First-principles data

Task: estimate the r2SCAN+D3(BJ) result for SiF4 (space group I-43m) (at 4 GPa).
Answer: average volume per atom 12 Å^3/atom
In experiments on SiF4 (I-43m) at ambient pressure, the volume is 15.83 Å³/atom (diffraction).

Task: estimate the PET-MAD-S 1.6 (machine-learned potential) result for WMoSiN (space group Pmm2).
Answer: average volume per atom 13 Å^3/atom

Task: estimate the DFT-PBEsol result for triclinic Sn3Ga3Au2CuZr3 (space group P-1, #2).
Answer: average volume per atom 18 Å^3/atom

Task: estimate the BEEF-vdW result for tetragonal GaNi2Hf3 (space group P4/mmm, #123).
Answer: average volume per atom 17 Å^3/atom

Task: estimate the SevenNet-l3i5 (machine-learned potential) result for rhombohedral Cu3Pt2 (space group R-3m, #166) (biaxially strained by -2.4% in the (0001) plane).
Answer: average volume per atom 13 Å^3/atom

Q: What does DFT (LDA) give for hexagonal K3Sb (space group P6_3/mmc, #194)?
A: The average volume per atom is 39 Å^3/atom.
As measured, it has a volume of 42.02 Å³/atom (diffraction).

Task: estimate the DFT-r2SCAN result for cubic SnSc2Se4 (space group Fd-3m, #227).
Answer: average volume per atom 28 Å^3/atom

Task: estimate the r2SCAN+D3(BJ)-ATM+SOC result for monoclinic ordered FrCs1.5Rb0.5H3 (space group Cm, #8).
Answer: average volume per atom 31 Å^3/atom

Q: What does DFT (LDA) give for monoclinic In2Te (space group C2/m, #12) (biaxially strained by -3% in the (001) plane)?
A: The average volume per atom is 28 Å^3/atom.

Q: What does SevenNet-l3i5 (machine-learned potential) give for orthorhombic ordered Mo0.5W0.5TiSi2 (space group Pmm2, #25)?
A: The average volume per atom is 15 Å^3/atom.

Q: What does PET-OMat-S (machine-learned potential) give for chalcopyrite MgSiP2 (space group I-42d) (+1% uniaxial strain along [100])?
A: The average volume per atom is 21 Å^3/atom.
Experiment gives unstrained MgSiP2 (I-42d) a volume of 20.65 Å³/atom (diffraction).

Q: What does DFT-HSE06 give for cubic AlLaF6 (space group Fm-3m, #225)?
A: The average volume per atom is 18 Å^3/atom.

Task: estimate the GFN1-xTB (tight binding) result for In6P3As2Sb (space group P-4m2).
Answer: average volume per atom 28 Å^3/atom

Task: estimate the MACE-MPA-0 (machine-learned potential) result for rhombohedral TaAlSn2O6 (space group R-3, #148).
Answer: average volume per atom 12 Å^3/atom

Q: What does MACE-MPA-0 (machine-learned potential) give for rhombohedral NbLaBa2O6 (space group R-3, #148) (biaxially strained by +1.6% in the (0001) plane)?
A: The average volume per atom is 17 Å^3/atom.
In experiments on unstrained NbLaBa2O6 (C2/m), the volume is 16.10 Å³/atom (diffraction).

Task: estimate the SevenNet-0 (machine-learned potential) result for Ga4InN5 (space group Immm).
Answer: average volume per atom 11 Å^3/atom

Task: estimate the r2SCAN+rVV10 result for AlPb (space group P4/mmm).
Answer: average volume per atom 24 Å^3/atom

Q: What does DFT-r2SCAN give for orthorhombic PtNb (space group Pmma, #51)?
A: The average volume per atom is 16 Å^3/atom.

Task: estimate the DFT-PBEsol result for cubic ordered Sc3Ta0.5Nb0.5O (space group Fm-3m, #225).
Answer: average volume per atom 17 Å^3/atom

Task: estimate the SOGGA result for tetragonal Zn3Zr2Ti (space group P4/mmm, #123).
Answer: average volume per atom 17 Å^3/atom

Task: estimate the DFT-PBEsol result for C15 V2Ta (space group Fd-3m, #227) (biaxially strained by -0.8% in the (111) plane).
Answer: average volume per atom 15 Å^3/atom
In the lab, unstrained V2Ta (Fd-3m) shows a volume of 15.29 Å³/atom (diffraction).

Task: estimate the DFT-PBEsol result for MgMo2O4 (space group Fd-3m) (at 3 GPa).
Answer: average volume per atom 11 Å^3/atom

Q: What does DFT (LDA) give for α-PtO2 (space group P-3m1)?
A: The average volume per atom is 11 Å^3/atom.

Task: estimate the TM result for hexagonal AlMg2 (space group P6_3/mmc, #194).
Answer: average volume per atom 20 Å^3/atom

Task: estimate the DFT-PBEsol result for cubic AuZrBeLi (space group F-43m, #216).
Answer: average volume per atom 15 Å^3/atom

Task: estimate the optPBE-vdW result for triclinic MoLuO4Cl (space group P-1, #2) (biaxially strained by +1% in the (001) plane).
Answer: average volume per atom 17 Å^3/atom

Q: What does PET-OMat-S (machine-learned potential) give for trigonal MoTiSi2C4 (space group P3m1, #156) (under an applied pressure of 12 GPa)?
A: The average volume per atom is 11 Å^3/atom.

Q: What does PET-OMat-S (machine-learned potential) give for orthorhombic Ti2NbZrN4 (space group Pmm2, #25)?
A: The average volume per atom is 11 Å^3/atom.

Task: estimate the r2SCAN+rVV10 result for tetragonal InCu5Sb (space group P4/mmm, #123).
Answer: average volume per atom 15 Å^3/atom

Q: What does PET-MAD-S 1.6+D3(BJ) (machine-learned potential) give for rhombohedral ZrAg2Cl6 (space group R-3, #148)?
A: The average volume per atom is 24 Å^3/atom.

Q: What does PET-OMAD-S (machine-learned potential) give for orthorhombic AuRb3Br2 (space group Immm, #71)?
A: The average volume per atom is 40 Å^3/atom.

Task: estimate the vdW-DF-cx result for monoclinic Y3LaSb2Se2 (space group Pm, #6) (biaxially strained by -1.5% in the (100) plane).
Answer: average volume per atom 27 Å^3/atom